Ca2Pd4InSn, (10-10) film, about 8 Å thick, with Eu for the outermost Ca by r²SCAN => calculated VBM–CBM gap 0.00 eV
Ag7 Au2 (P-62m), (10-10)-oriented surface, 6.9 Å thick film by HSE => calculated VBM–CBM gap 0.00 eV
Cu1 Pt2 Sc4 Zn1 (C2/m) by r2SCAN+SOC => calculated VBM–CBM gap 0.00 eV
rhombohedral NdOF by HSE => calculated VBM–CBM gap 4.85 eV
As1 Cs1 Zn1 (P-6m2), (11-20)-oriented surface, 10.6 Å thick film by HSE => calculated VBM–CBM gap 1.64 eV
Au3 Cu1 Hf2 (P4mm), (1 1 0)-oriented surface, 9.8 Å thick film by HISS => calculated VBM–CBM gap 0.00 eV
chalcopyrite ZnGeP2 (I-42d) by HISS => calculated VBM–CBM gap 2.22 eV; vs measured: band gap 2.0 eV (single crystal, absorption edge and electroreflectance)
Al5 Co1 (P-3m1) by HISS => calculated VBM–CBM gap 0.00 eV
MoCS (Cmc21), (010) surface, 15.1 Å film by GGA-PBEsol => calculated VBM–CBM gap 0.00 eV
Al3 Cu4 W1, (110) thin film, approximately 8 Å thick, with Ta on the outermost Al sites by HSE => calculated VBM–CBM gap 0.00 eV
Al2 Co3 Cu1 (P4mm), (1 1 0)-oriented surface, 5.9 Å thick film by GGA-PBEsol => calculated VBM–CBM gap 0.00 eV
Cs1 H1 Se1 (P2_1/m) by N12-SX => calculated VBM–CBM gap 3.64 eV
ScNbC2 (P63/mmc), (11-20) surface, 8.0 Å film by BLYP => calculated VBM–CBM gap 0.00 eV
Cu1 Gd1 O3 (Pnma), (1 0 0)-oriented surface, 12.5 Å thick film by r²SCAN => calculated VBM–CBM gap 0.31 eV
Cr1 N2 Ni1 (I-42d), (1 1 0)-oriented surface, 4.5 Å thick film by r²SCAN (remark: doubtful) => calculated VBM–CBM gap 0.00 eV
Pd1 Rh1 Se3 (R-3), (10-10)-oriented surface, 7.3 Å thick film by HSE => calculated VBM–CBM gap 0.00 eV
Al3 C4 Fe1 La4 N4 (I-42m) by rMS-RPBEl => calculated VBM–CBM gap 0.00 eV
GaF3 (R-3m) by GW (G0W0 from HSE06) => calculated VBM–CBM gap 9.82 eV; vs measured: GaF3 (rhombohedral, R-3c): band gap 9.6 eV
Ag1 Sr8 (I4/mmm), (0 0 1)-oriented surface, 4.4 Å thick film by HSE => calculated VBM–CBM gap 0.00 eV
Ba1 F1 Ga1 Sb1 (P4/nmm), (1 0 0)-oriented surface, 9.6 Å thick film by r²SCAN => calculated VBM–CBM gap 0.44 eV
Ga1 In1 Sb2 (I-42d), (1 1 0)-oriented surface, 11.2 Å thick film by MS-PBEl => calculated VBM–CBM gap 0.57 eV; vs measured: bulk Ga0.5In0.5Sb (alloy, F-43m): band gap 0.34 eV
Ba1 O3 Sn2 (C2/c), (1 1 0)-oriented surface, 10.0 Å thick film by HSE => calculated VBM–CBM gap 1.86 eV
As1 Ir1 Te1 (P2_1/c), (0 1 0)-oriented surface, 12.3 Å thick film by DFT-LDA (remark: doubtful: the gap is so narrow that the bands may be crossed or inverted) => calculated VBM–CBM gap 0.09 eV
F8 Ni2 Pt1, (001) thin film, film thickness ~8 Å, plane indexed on the ordered lattice, Br replacing the outermost F atoms by HISS => calculated VBM–CBM gap 3.22 eV